First-principles data

When H2 K1 Na1 [P4/mmm, no. 123] (sheared by +1.5% between the [110] and [001] axes) is calculated with RPBE+D3, the energy relative to the unstrained structure is 0.141 meV per atom and the shear stress τ is 0.205 GPa. We ran DFT-PBEsol on YSc3P4 [R-3m] and found that its mass per unit volume is 3.785 g/cm³, its average nearest-neighbor distance is 2.656 Å, its a-axis lattice constant is 3.781 Å, its c-axis lattice parameter is 36.96 Å and its mean distance d_avg of the 6 nearest atoms from the P site is 2.672 Å. When Ga1 Na1 Se1 Te1 [P6₃mc, no. 186] is calculated with r2SCAN+D3(BJ), the atomic volume is 28.2 Å^3/atom. We ran DFT-PBE on As1 Ga2 P1 [P4̄m2, no. 115] ((100)-plane biaxial strain: -0.5%) and found that its direction-averaged hole mass m_h (harmonic mean) is 0.123 m0, its energy relative to the unstrained structure is 0.578 meV per atom and its ⟨σ_∥⟩ (tension positive) is -0.781 GPa. We ran rigid-ion Morse (force field) on CoAl₂O₄ spinel ((001)-plane biaxial strain: +1.2%) and found that its lowest optical phonon frequency at Γ (imaginary shown as negative) is 186.8 cm-1. When alpha-quartz SiO₂ [P3₂21, no. 154] ((0001)-plane biaxial strain: -0.8%) is calculated with DFT-PBE (remark: without LO-TO splitting), the highest optical phonon frequency at Γ is 1135 cm-1. When unstrained SiO2 (P3221) is measured, the highest zone-centre phonon is 1157 cm⁻¹ (1.5 K, infrared reflectivity fit). When C3 Ti4 [R3m, no. 160] is calculated with DFT-r2SCAN, the density of states N(E) averaged over approximately E_F ± 0.2 eV is 0.412 states/eV per atom. We ran r2SCAN+rVV10 on Pt3Zn3Ga2 [Pmm2] (on the lattice of Pt3Zn3Sn2) and found that its density of states N(E) averaged over approximately E_F ± 0.2 eV is 0.346 states/eV per atom. When Li1 Na1 Te2 [P3m1, no. 156] is calculated with WC (remark: doubtful), the density of states N(E) averaged over approximately E_F ± 0.2 eV is 0.087 states/eV per atom. When Mo1 Se4 Ti1 [P6̄m2, no. 187] is calculated with PBE+D3(BJ), the a-axis lattice constant is 3.356 Å, the c-axis lattice parameter is 12.49 Å, the mass per unit volume is 6.269 g/cm³, the average nearest-neighbor distance is 2.540 Å, the shortest center-to-vertex distance in the Ti coordination polyhedron is 2.537 Å and the d_max from Ti to its first coordination shell is 2.537 Å. When Hf1 O8 Ti2 Zr1 [Cmm2, no. 35] is calculated with AM05, the direction-averaged hole mass m_h (harmonic mean) is 2.453 m0. We ran DFT-PBE on C4 Nb1 Ti7 [R3m, no. 160] (+2.4% (101̄0) biaxial strain, out-of-plane dimension fixed) and found that its average nearest-neighbor distance is 2.124 Å, its shortest center-to-vertex distance in the Ti coordination polyhedron is 2.101 Å and its d_max from Ti to its first coordination shell is 2.148 Å. We ran DFT-PBE on Al6 As3 P1 Sb2 [P3m1, no. 156] ((101̄0)-plane biaxial strain: -0.8%) and found that its calculated band gap is 0.33 eV. We ran PET-OMat-S (machine-learned potential) on Ga1 Se1 Te1 Tl1 [Fmmm, no. 69] (remark: without LO-TO splitting) and found that its highest optical phonon frequency at Γ is 243 cm-1. We ran DFT-r2SCAN on ThCr2Si2-type LaPd₂As₂ and found that its density of states N(E) averaged over approximately E_F ± 0.2 eV is 0.301 states/eV per atom. We ran PW91 on Au1 Sn3 [I4/mmm, no. 139] and found that its calculated band gap is 0.00 eV.